[r2SCAN meta-GGA] La11Y5O24 (011) surface (space group No. 5), top layer 3 O, then 3 O and O, from the bulk band edges: valence band maximum below the vacuum level = 5.31 eV
[HSE06 hybrid DFT] PtB2S4O16 (-111) surface (space group No. 2), top layer O, then BO, from the bulk band edges: valence band maximum below the vacuum level = 8.33 eV
[HSE06 hybrid DFT] monoclinic Gd2O3 (space group C2/m), (100) surface, ending in O over Gd, from the bulk band edges: valence band maximum below the vacuum level = 6.10 eV
[HSE06 hybrid DFT] SrGa2O4 (100) surface (space group No. 14), top layer O, then Sr, from the bulk band edges: valence band maximum below the vacuum level = 7.11 eV
[r2SCAN+U] 6H-Ba3Cr2MoO9 (11-20) surface, top layer 2 O, then O, from the bulk band edges: valence band maximum below the vacuum level = 5.20 eV
[HSE06 hybrid DFT] BaCoP2O7 (010) surface (space group No. 2), top layer O, then O and O, from the bulk band edges: valence band maximum below the vacuum level = 7.49 eV
[r2SCAN meta-GGA] KSrPO4 (101) surface (space group No. 62), top layer 2 O, then K, from the bulk band edges: valence band maximum below the vacuum level = 5.78 eV
[r2SCAN+rVV10] ordered Hg0.125Cd0.875Te (100) surface (space group No. 216), top layer a half-occupied layer of Cd, then 4 Te, from the bulk band edges: valence band maximum below the vacuum level = 5.25 eV
[HSE06 hybrid DFT] SrBiO2Br (101) surface (space group No. 63), top layer SrBiO2Br, then SrBiO2Br, from the bulk band edges: valence band maximum below the vacuum level = 5.59 eV
[HSE06 hybrid DFT] Ba2SmNbO6 (111) surface (space group No. 225), top layer a half-occupied layer of Sm, then Ba, from the bulk band edges (remark: 4f levels left out): valence band maximum below the vacuum level = 3.75 eV
[r2SCAN meta-GGA] AgAuS4 (space group P2/c), (102) surface, ending in 2 S over AgAu, from the bulk band edges: valence band maximum below the vacuum level = 5.71 eV
[HSE06 hybrid DFT] Rh2O3(II)-type Fe2O3 (space group Pbcn), (101) surface, ending in O over Fe, from the bulk band edges: valence band maximum below the vacuum level = 7.17 eV [measured: Fe2O3 (hematite (alpha, corundum type), R-3c): ionisation energy 6.6 eV (film, photoelectron spectroscopy)]
[HSE06 hybrid DFT] Pt3V2S8 (110) surface (space group No. 55), top layer Pt, then S, S and V, from the bulk band edges: valence band maximum below the vacuum level = 5.54 eV
[HSE06 hybrid DFT] SrW2O6 (111) surface (space group No. 12), top layer 2 O, then W, from the bulk band edges: valence band maximum below the vacuum level = 4.92 eV
[r2SCAN+rVV10] C4H8Cl2NpO3 (110) surface (space group No. 15), top layer H (out of HC), then H, C, a half-occupied layer of H, a half-occupied layer of C, a half-occupied layer of H, C, O, C (out of HC) and O, from the bulk band edges: valence band maximum below the vacuum level = 5.89 eV
[r2SCAN meta-GGA] KSb4F13 (100) surface (space group No. 82), top layer F, then Sb, F, F, F, F and F, from the bulk band edges: valence band maximum below the vacuum level = 7.72 eV
[r2SCAN+rVV10] Rb4CdBr6 (space group R-3c), (10-11) surface, ending in Br over 2 Rb, from the bulk band edges: valence band maximum below the vacuum level = 5.83 eV
[HSE06 hybrid DFT] AgRh(SO4)2 (101) surface (space group No. 12), top layer O, then 3 O, from the bulk band edges: valence band maximum below the vacuum level = 8.17 eV
[HSE06 hybrid DFT] LaInO3 (10-10) surface (space group No. 185), top layer O, then LaInO, O and LaInO3, from the bulk band edges: valence band maximum below the vacuum level = 6.08 eV
[HSE06 hybrid DFT] ordered Mg0.2Hg0.4Cd0.4Se (1110) surface (space group No. 119), top layer MgHg2Cd2Se5, then MgHg2Cd2Se5, from the bulk band edges: valence band maximum below the vacuum level = 6.01 eV
[HSE06 hybrid DFT] NiPtO3 (space group R-3), (0001) surface, ending in Ni over 3 O, from the bulk band edges: valence band maximum below the vacuum level = 6.31 eV
[HSE06 hybrid DFT] CrWF6 (space group R-3), (10-14) surface, ending in F over F and CrWF2, from the bulk band edges: valence band maximum below the vacuum level = 5.96 eV
[r2SCAN+rVV10] ordered Sn0.25Ge0.75Te (010) surface (space group No. 31), top layer 2 Ge, then SnTe4, from the bulk band edges: valence band maximum below the vacuum level = 4.30 eV
[HSE06 hybrid DFT] In3CrF6 (11-20) surface (space group No. 148), top layer In, then In, 4 F, In and F, from the bulk band edges: valence band maximum below the vacuum level = 4.56 eV
[r2SCAN meta-GGA] La2HfVN5 (space group Cmc21), (010) surface, ending in N over N, from the bulk band edges: valence band maximum below the vacuum level = 5.50 eV
[r2SCAN+rVV10] ordered InAs0.75P0.25 (110) surface (space group No. 215), top layer In2AsP, then In2As2, from the bulk band edges: valence band maximum below the vacuum level = 5.16 eV
[HSE06 hybrid DFT] orthorhombic Sr2Si (100) surface, top layer Sr, then Sr, from the bulk band edges: valence band maximum below the vacuum level = 2.32 eV
[HSE06 hybrid DFT] trirutile-type Li2TiF6 (110) surface, top layer F, then 2 F, from the bulk band edges: valence band maximum below the vacuum level = 11.44 eV
[HSE06 hybrid DFT] antifluorite Rb2O (331) surface (space group No. 225), top layer Rb, then O, from the bulk band edges: valence band maximum below the vacuum level = 2.57 eV
[HSE06 hybrid DFT] Sr3MoO6 (001) surface (space group No. 14), top layer O, then O and SrMo, from the bulk band edges: valence band maximum below the vacuum level = 6.25 eV
[HSE06 hybrid DFT] C16H12MnN2O4 (space group P-1), (011) surface, ending in NH over H (out of CH), C, C, 2 C (out of C2H) and H, from the bulk band edges: valence band maximum below the vacuum level = 6.82 eV
[r2SCAN+U] BaFe2(P2O7)F2 (100) surface (space group No. 59), top layer a half-occupied layer of Fe, then 2 O, from the bulk band edges: valence band maximum below the vacuum level = 5.32 eV